Calculated properties

| crystal | symmetry | experiment | method | remark | average volume per atom [Å3/atom] |
|---|---|---|---|---|---|
| Ta₂VFe | Fm3̄m | - | DFT (r2SCAN) | - | 15 |
| Ru₂TaNbC₃ | P1̄ | - | DFT-PBEsol | - | 12 |
| ordered In₀.₆Ga₀.₄As₀.₃P₀.₅Sb₀.₂ | Cm | - | SevenNet-l3i5+D3(BJ) (machine-learned potential) | - | 26 |
| ordered Mg₀.₅Zn₀.₅S | Pmn2₁ | - | DFT-PBEsol | - | 21 |
| HfTiGe | P6̄2m | - | MACE-MPA-0 (machine-learned potential) | - | 18 |
| MgCd5La8Ge2 | I4/mmm | - | DFT-PBEsol | - | 28 |
| Sc₄As₂PS | Imma | - | PET-OMAD-S (machine-learned potential) | - | 19 |
| RbKCdSi | Amm2 | - | PBEsol+D3 | - | 33 |
| CsK₂OCl | P4/mbm | - | DFT-PBEsol | - | 29 |
| ordered Ag₈Si₀.₅Ge₀.₅ | C2/m | - | GFN1-xTB (tight binding) | - | 18 |
| Mn4Fe4Co | I4/mmm | - | PET-OMat-S (machine-learned potential) | - | 11 |
| InGaB3Sb5 | Cm | - | DFT-PBEsol | - | 22 |
| Cs₂MnI₆ | Fm3̄m | - | hybrid DFT (HSE06) | doubtful: the cell isn't fully relaxed | 44 |
| ordered Cs₁.₅K₀.₂₅Na₀.₂₅S | I4̄2m | - | DFT (LDA) | - | 38 |
| chromium tetraboride (CrB₄) | Immm | volume = 7.45 Å³/atom (diffraction) | DFT (r2SCAN) | - | 7 |
| Ca₄La₃YIr₄Zn₄ | C2 | - | DFT-PBEsol | - | 23 |